Computed values

ordered Hf₀.₅Ti₀.₅O₂ [P4̄m2], on the lattice of HfZrO4 by PBE0 -> calculated E_g 4.34 eV; vs measured: Hf0.5Ti0.5O2 (orthorhombic, Pbcn): optical gap = 3.42 eV (nanostructure, nanocrystalline sputtered film, allowed indirect transition, optical transmission)
In₉Al₂GaTe₃Se₉ [P31m], +2% biaxial strain in the (0001) plane, other dimensions held by PBE+D3(BJ) (remark: doubtful: the gap is so narrow that the bands may be inverted) -> average electron effective mass 0.07 m_0
InB₂N₃ [Cmc2₁], +0.75% biaxial strain in the (100) plane by PET-OMAD-S (machine-learned potential) -> wavenumber of the lowest-lying optical phonon at the Brillouin zone centre (negative if imaginary) 12.77 cm⁻¹
Mg2TiGeO6 [R3], +1.6% uniaxial strain along [0001] by DFT (PBEsol) -> lattice constant a 5.001 Å, c lattice constant 13.98 Å, mass per unit volume 4.359 g/cm³, average nearest-neighbor distance ⟨d_NN⟩ 1.905 Å, d_min(Ge–first shell) 1.855 Å, longest Ge–neighbour distance in the first coordination sphere 1.998 Å
NiAl [Pnma], on the lattice of NiSi by DFT (PBEsol) -> average nearest-neighbor distance ⟨d_NN⟩ 2.315 Å, average Al-site bond length (8 nearest neighbors) 2.432 Å
NaAu₃S₂ [Fd3̄m] by HSE06@PBE -> calculated minimum direct energy gap 0.892 eV
ZnCdIn₄Se₈ [C2], -1% uniaxial strain along [001] by DFT (LDA) -> average electron effective mass 0.10 m_0
SrNaIn2 [Fm-3m] by DFT (r2SCAN) -> electronic density of states near the Fermi level (within about 0.2 eV) 0.449 states/eV per atom, mean carrier speed at the Fermi energy 9.018 10⁵ m/s
Ge₄SSe₂Te [Pm], +1% uniaxial strain along [100] by rev-vdW-DF2 -> calculated E_g 0.70 eV
ZrSi4C3Ge2 [R3m] by r²SCAN+rVV10 (remark: doubtful: it includes the strain energy of another functional's geometry) -> formation energy from the elements 0.05 eV per atom
In₂Al₃As₂Sb₃ [Cm] by DFT (PBEsol) -> lattice constant a 14.25 Å, unit-cell parameter b 4.321 Å, c lattice constant 10.61 Å, mass per unit volume 4.822 g/cm³, average nearest-neighbor distance ⟨d_NN⟩ 2.590 Å, interaxial angle β in the conventional cell 119.5 degrees
ε-FeSi by DFT (PBE) (remark: doubtful: the gap is so narrow that the bands may be crossed or inverted) -> calculated E_g 0.14 eV; vs measured: band gap = 0.05 eV (B20, at low temperature, approximate)
VMoN2 [P-6m2] by DFT (PBE) -> atomic volume 9.4 A^3/atom
KSrHfBiO₆ [P4₂/mmc] by DFT (PBEsol) -> atomic volume 14.1 A^3/atom
ordered Rb₁.₅Li₀.₅O [Pn3̄m] by hybrid DFT (HSE06) -> calculated minimum direct energy gap 2.309 eV
Nb₂W₂Mo₃ [R3m], at 20 GPa by DFT (PBEsol) -> lattice constant a 2.939 Å, c lattice constant 42.91 Å, mass per unit volume 13.06 g/cm³, average nearest-neighbor distance ⟨d_NN⟩ 2.631 Å, d_min(Nb–first shell) 2.654 Å, longest Nb–neighbour distance in the first coordination sphere 2.939 Å
AlBP₂ [P4̄m2] by PBEsol+D3(BJ) -> formation energy from the elements -0.22 eV per atom
Fe [Fm-3m] by DFT (PBEsol) (remark: doubtful) -> elastic modulus C44 266.0 GPa, Poisson's ratio (Hill) 0.253, isotropic aggregate V_P 7.798 km s⁻¹, transverse sound velocity v_t of the polycrystalline aggregate 4.487 km s⁻¹, θ_D from the mean sound velocity 691.9 K; vs measured: Fe (Im-3m): longitudinal speed of sound = 5.85 km/s (plate (bulk) velocity); Fe (bcc, Im-3m): transverse speed of sound = 3.25 km/s (298 K); Fe (phase not stated): Debye temperature = 467 K (calorimetric, approximate high-temperature limit); Fe (α): Poisson's ratio = 0.29 (298 K, isotropic solid)
CsCaMn₄As₄ [P4/mmm] by DFT (PBE) -> largest atomic spin magnetic moment 3.210 μ_B
CsV₃O₈ [P2₁/m] by PBE+U -> magnetic moment per atom 0.00 μB/atom
ordered Hf₀.₇₅Ti₀.₂₅N [Pmm2], -1.5% uniaxial strain along [001] by DFT (PBE) (remark: doubtful) -> electronic density of states near the Fermi level (within about 0.2 eV) 0.297 states/eV per atom
HfNbTi₂O₈ [Cmm2], at 5 GPa by optB88-vdW (remark: doubtful) -> electronic density of states near the Fermi level (within about 0.4 eV) 0.344 states/eV per atom, spin polarization P close to the Fermi level 35.15 %
HfSi [Cmmm] by PW91 -> atomic volume 17.8 A^3/atom; vs measured: HfSi (Pnma): volume = 16.97 Å³/atom (diffraction)
Au₅Ag [P2/m], +2.4% biaxial strain in the (001) plane by DFT (PBE) -> longest Ag–neighbour distance in the first coordination sphere 3.030 Å, (001) out-of-plane strain -2.864 %
Ni₂Ge [P6₃/mmc] by DFT (PBEsol) -> atomic volume 11.4 A^3/atom
cubic SrRuO₃ by PW91 -> electronic density of states near the Fermi level (within about 0.2 eV) 0.553 states/eV per atom, spin polarization P close to the Fermi level 3.91 %, largest atomic spin magnetic moment 0.912 μ_B; vs measured: SrRuO3 (perovskite, Pnma): ordered moment = 1.4 μB (for Ru, neutron diffraction)
Cr3Si-type V₃Pt, +3% uniaxial strain along [001] by PET-OMat-S (machine-learned potential) -> atomic volume 14.1 A^3/atom; vs measured: unstrained V3Pt (Pm-3n): volume = 13.95 Å³/atom (diffraction)
PbHgSSe [R3m] by PBEsol+D3(BJ) -> calculated E_g 0.00 eV
Fe2Co2N [P4/mmm] by DFT (PBE) -> atomic volume 10.5 A^3/atom
Na₃PaF₈ [I4/mmm], -1.2% uniaxial strain along [001] by DFT (r2SCAN) (remark: doubtful: two programs disagree under PBEsol) -> harmonic average of the effective mass of holes over crystal directions 3.010 m_0
YGa₂N₃ [Cmcm] by DFT (PBE) -> formation energy from the elements -0.44 eV per atom
ZrO₂ [Pca2₁] by DFT (PBE) -> lattice constant a 5.309 Å, unit-cell parameter b 5.085 Å, c lattice constant 5.114 Å, mass per unit volume 5.928 g/cm³, average nearest-neighbor distance ⟨d_NN⟩ 2.070 Å; vs measured: a = 5.26, b = 5.068, c = 5.077 Å (diffraction, on the paper's own axes); ZrO2 (monoclinic, P21/c): density = 5.73 g/cm³